Computed values

We ran TM on Ni3AgN [Pm-3m] (biaxial ε∥ = +3%, (001) plane) and found that its magnetic moment is 0.17 μB/atom.
When CsLiSnBr4Cl2 [C2] (biaxial ε∥ = -3%, (001) plane) is calculated with WC, the atomic volume is 33.8 Å³ per atom.
When Ti2Ag [I4/mmm] (-0.5% uniaxial strain along [001]) is calculated with PBEsol (remark: without LO-TO splitting), the highest phonon wavenumber at q = 0 (without LO–TO splitting) is 298 1/cm.
When ordered Sr0.5Ca0.5AuGa [P-3m1] (+1.5% uniaxial deformation along [1-100]) is calculated with HISS, the calculated E_gap is 0.00 eV.
When ZnNiSb2 [P-3m1] (in the AuNiSb2 lattice) is calculated with PBEsol, the electronic DOS in a window of about ±0.2 eV centered on the Fermi energy is 0.411 states/eV per atom, the mean Fermi velocity ⟨vF⟩ is 6.379 10⁵ m/s, the unscreened plasma energy averaged over polarisation directions is 5.316 eV, the in-plane Drude plasma frequency is 5.408 eV, the ħω_p,c is 5.127 eV and the product of resistivity and electron mean free path, averaged over directions is 13.54 10⁻¹⁶ Ω m².
In the lab, ZnSnAs2 (I-42d) shows a band gap of 0.7 eV (polycrystal, thermal gap from Arrhenius slope of high-temperature conductivity). When chalcopyrite ZnSnAs2 is calculated with HSE12s, the calculated minimum direct band gap is 0.845 eV.
When ZrTa7 [P4/mmm] is calculated with HSE06, the calculated E_gap is 0.00 eV.
When Ba2Rh2Ga [R-3m] is calculated with PBEsol (remark: without LO-TO splitting), the highest phonon wavenumber at q = 0 (without LO–TO splitting) is 217 1/cm.
We ran HSE06 on Mg3CdHg2Se6 [C2/m] (in the Mg3CdHg2S6 lattice) and found that its calculated minimum direct band gap is 2.191 eV.
When Ni3CuAl2 [P4/mmm] is calculated with r2SCAN, the electronic DOS in a window of about ±0.2 eV centered on the Fermi energy is 0.503 states/eV per atom, the unscreened plasma energy averaged over polarisation directions is 5.692 eV, the in-plane Drude plasma frequency is 6.209 eV, the ħω_p,c is 4.482 eV, the product of resistivity and electron mean free path, averaged over directions is 8.484 10⁻¹⁶ Ω m² and the ρ0λ within the basal plane is 7.683 10⁻¹⁶ Ω m².
We ran HSE06 on ordered Hf0.5Ti0.5S2 [Imma] and found that its calculated E_gap is 0.63 eV.
We ran GAM on ordered In0.5Al0.5BP2 [Pm] and found that its formation enthalpy is 0.27 eV per atom.
We ran PBEsol on Rh4AgLi [Pmmm] (sheared by +2.4% between the [010] and [001] axes) and found that its calculated E_gap is 0.00 eV.
We ran HSE06+D3 on CH3Cl [Cmc2_1] and found that its calculated minimum direct band gap is 7.269 eV.
When AuAlSe2 [P4_2/m] is calculated with PET-OMAD-S (machine-learned potential), the atomic volume is 27.0 Å³ per atom.
We ran PBE0-1/3+SOC on Mg3Te2Cl2 [I2_13] and found that its B0 is 34 GPa.
In the lab, AlAs (F-43m) shows a volume of 22.67 Å³/atom (diffraction). We ran WC on zinc-blende AlAs [F-43m] and found that its atomic volume is 22.9 Å³ per atom.
We ran rSCAN on Cd2Zn3Se5 [R3m] (remark: doubtful: it includes the strain energy of another functional's geometry) and found that its formation enthalpy is -0.78 eV per atom.
We ran PET-MAD-S 1.6 (machine-learned potential) on LiBaBi [P6_3/mmc] and found that its atomic volume is 33.8 Å³ per atom.
We ran PBEsol on ZrSn2SiO8 [Cmm2] and found that its n_avg (long-wavelength limit, mean over directions) is 2.131.
When Cs4Au2SbAs [Amm2] is calculated with PET-OMat-S (machine-learned potential), the B0 is 14 GPa.
When Y2AuO2 [I4/mmm] is calculated with r2SCAN, the calculated E_gap is 0.00 eV.
We ran r2SCAN on Rh2In3 [P-3m1] ([0001] axis strained by -2.4%, remaining dimensions unchanged) and found that its electronic DOS in a window of about ±0.2 eV centered on the Fermi energy is 0.614 states/eV per atom, its E(ε) − E(0) is 8.969 meV per atom and its σ (uniaxial, tension positive) is -6.620 GPa.
We ran LDA on MgCdS2 [I-42d] and found that its formation enthalpy is -1.10 eV per atom.
Measurements on unstrained CuGaS2 (chalcopyrite, I-42d) find a band gap of 2.4 eV. When chalcopyrite CuGaS2 ((001) biaxial strain, ε∥ = +1.5%, ε⊥ = 0) is calculated with evGW0@PBEsol, the calculated minimum direct band gap is 1.710 eV.
We ran MS2 on YScIn2N4 [P4mm] (biaxial ε∥ = -2%, (001) plane) and found that its calculated minimum direct band gap is 0.925 eV.
We ran SevenNet-0 (machine-learned potential) on Ca2NI [P6_3/mmc] (under an applied pressure of 1 GPa) and found that its atomic volume is 22.9 Å³ per atom.
When HfSiC2 [P6_3mc] is calculated with r2SCAN, the electron effective mass m* is 0.35 m_0.
When Na2CdGeSe4 [I-4] is calculated with r2SCAN+D3(BJ)-ATM, the electron effective mass m* is 0.26 m_0.
We ran optPBE-vdW on ordered Mo0.5W1.5Ta [Cmm2] and found that its formation enthalpy is -0.04 eV per atom.
When LaAuCdGe2 [I-4m2] is calculated with r2SCAN-L, the electronic DOS in a window of about ±0.2 eV centered on the Fermi energy is 0.486 states/eV per atom.
We ran SCAN on L12 HfPt3 [Pm-3m] and found that its electronic DOS in a window of about ±0.2 eV centered on the Fermi energy is 0.053 states/eV per atom.